First-principles data

[rev-vdW-DF2] 3R-MoS2: harmonic mean of the directional hole effective masses = 0.759 m₀; vs expt.: MoS2 (2H, P63/mmc): hole mass 0.8 m_e (in the basal plane, 20 K, ARPES)
[DFT (PBE)] murdochite-type Ni6MnO8 (remark: not the ground state): frequency of the lowest Γ-point optical mode (negative values denote imaginary frequencies) = 110.9 cm⁻¹
[DFT (PBEsol)] GaAlO3 [R32], -3.6% biaxial strain in the (11-20) plane: volume per atom = 8.7 Å³ per atom
[DFT (PBE)] CsCl-type CuPd: density = 10.26 g/cm³, ⟨dNN⟩ = 2.615 Å, cell length a = 3.019 Å, average distance from the Pd site to its 8 nearest neighbors = 2.615 Å; vs expt.: a = 2.988 Å
[r2SCAN meta-GGA] rutile VO2 [P42/mnm]: cell length a = 4.569 Å, c-axis length = 2.773 Å, density = 4.757 g/cm³, ⟨dNN⟩ = 1.903 Å, min. V–1NN distance = 1.903 Å, first-shell V bond distance (max.) = 1.927 Å; vs expt.: a = 4.54 Å (rutile, X-ray diffraction), density 4.65 g/cm³ (tetragonal, theoretical density)
[GFN1-xTB (tight binding)] ZrMoS4 [P-6m2], +1.5% uniaxial strain parallel to [11-20]: volume per atom = 19.6 Å³ per atom
[DFT (PBE)] Ca3AsSb [Pmm2], +1% (001) biaxial strain: volume per atom = 37.2 Å³ per atom
[DFT-LDA] CsCdI2Br [Pmm2]: volume per atom = 35.6 Å³ per atom
[revPBE] HfSiN2O [Cc] (remark: doubtful): harmonic mean of the directional hole effective masses = 1.909 m₀
[DFT (PBE)] AgCuS [Cmcm]: computed VBM–CBM gap = 0.25 eV; vs expt.: AgCuS (room-temperature orthorhombic (beta), Cmc21): band gap 0.9 eV (optical diffuse reflectance)
[PBE+D3(BJ)] LiBaBi [P-62m]: harmonic mean of the directional hole effective masses = 0.151 m₀, Hill shear modulus = 17.92 GPa, Hill Young's modulus EH = 44.61 GPa, elastic stiffness c11 = 41.87 GPa, elastic stiffness c12 = 17.75 GPa
[DFT (PBEsol)] TiCrN2 [P-6m2], at 4 gigapascals: volume per atom = 8.5 Å³ per atom